Calculations on TaMo3N2 in C2/m with r2SCAN+rVV10 yield a heat of formation of -0.57 eV per atom.
With DFT-PBE, we obtain for PtZnSe2 in C2/m a heat of formation of -0.30 eV per atom.
With PET-OMat-S (machine-learned potential), we obtain for In3 Ni3 Sn2 in Pm a heat of formation of -0.04 eV per atom.
With revPBE, we obtain for Mo1 S7 Se1 W3 in P3m1 (remark: doubtful: it includes the strain energy of another functional's geometry) a heat of formation of -0.81 eV per atom.
With DFT-PBE, we obtain for IrCo2Ni in P3m1 a heat of formation of 0.06 eV per atom.
With PBE+D3(BJ), we obtain for 4H-SnSe₂ a heat of formation of -0.37 eV per atom. As measured, SnSe2 (P-3m1) has a formation enthalpy of -0.41919 eV/atom.
Calculations on Al6 Cu2 Pt1 in P-3m1 with PET-OMat-S (machine-learned potential) yield a heat of formation of -0.42 eV per atom.
Calculations on Ge1 In1 S4 Sb1 in I-4m2 with SevenNet-l3i5 (machine-learned potential) yield a heat of formation of -0.25 eV per atom.
With DFT-PBEsol, we obtain for Ag1 Cl6 Cs1 Ga1 K1 in P4₂/mmc a heat of formation of -1.39 eV per atom.
Calculations on Be12 Zr1 in I4/mmm with TPSS (remark: doubtful: it includes the strain energy of another functional's geometry) yield a heat of formation of -0.17 eV per atom.
With PET-MAD-S 1.6 (machine-learned potential), we obtain for Sc2In2Te3 in R-3m (remark: doubtful: it includes the strain energy of another functional's geometry) a heat of formation of -0.50 eV per atom.
With RPBE, we obtain for L12 Pt3Ga in Pm-3m (remark: doubtful: it includes the strain energy of another functional's geometry) a heat of formation of -0.40 eV per atom. Experiment gives it a formation enthalpy of -165 kJ/mol (powder, direct synthesis calorimetry at 1373 K).
Calculations on S4 Ta1 Zr1 in P2/m with r2SCAN+rVV10 (remark: doubtful: it includes the strain energy of another functional's geometry) yield a heat of formation of -1.52 eV per atom.
With rev-vdW-DF2, we obtain for Ga1 In1 Se2 in I4cm a heat of formation of -0.53 eV per atom.
With MACE-MPA-0 (machine-learned potential), we obtain for Al2 Mg1 N2 in R-3m a heat of formation of -0.96 eV per atom.
Calculations on C1 Ge2 Sn1 V2 in I-4m2 with DFT (r2SCAN) yield a heat of formation of 0.28 eV per atom.
Calculations on O6 Sc1 Sn2 V1 in P4/mmm with DFT-PBE yield a heat of formation of -1.94 eV per atom.
With DFT (LDA), we obtain for Ga4 S1 Se1 Te2 in P3m1 a heat of formation of -0.45 eV per atom.
Calculations on Mo1 S2 Se2 Ta1 in P-6m2 with DFT-PBE (remark: doubtful: it includes the strain energy of another functional's geometry) yield a heat of formation of -0.84 eV per atom.
With PBE+D3(BJ), we obtain for Cl1 I1 Se1 Sn1 in Cm a heat of formation of -0.44 eV per atom.
Calculations on Hf1 O4 Ti1 in C2/m with DFT-PBEsol (remark: doubtful: it includes the strain energy of another functional's geometry) yield a heat of formation of -3.37 eV per atom. In experiments on Hf1 O4 Ti1 (orthorhombic alpha-PbO2 type, disordered, Pbcn), the formation enthalpy is -2034 kJ/mol, or -3.513 eV/atom (powder, 298 K, oxide-melt solution calorimetry with tabulated oxide enthalpies).
With DFT-PBE, we obtain for PbSiCSn in P3m1 a heat of formation of 0.63 eV per atom.
Calculations on orthorhombic perovskite MgTiO3 in Pnma with DFT (LDA) (remark: doubtful: it includes the strain energy of another functional's geometry) yield a heat of formation of -3.17 eV per atom. When MgTiO3 (trigonal, R-3) is measured, the formation enthalpy is -1572.6 kJ/mol (298 K).
Calculations on O6 Ru1 Sr2 Ti1 in I4/m with DFT-PBE yield a heat of formation of -2.50 eV per atom.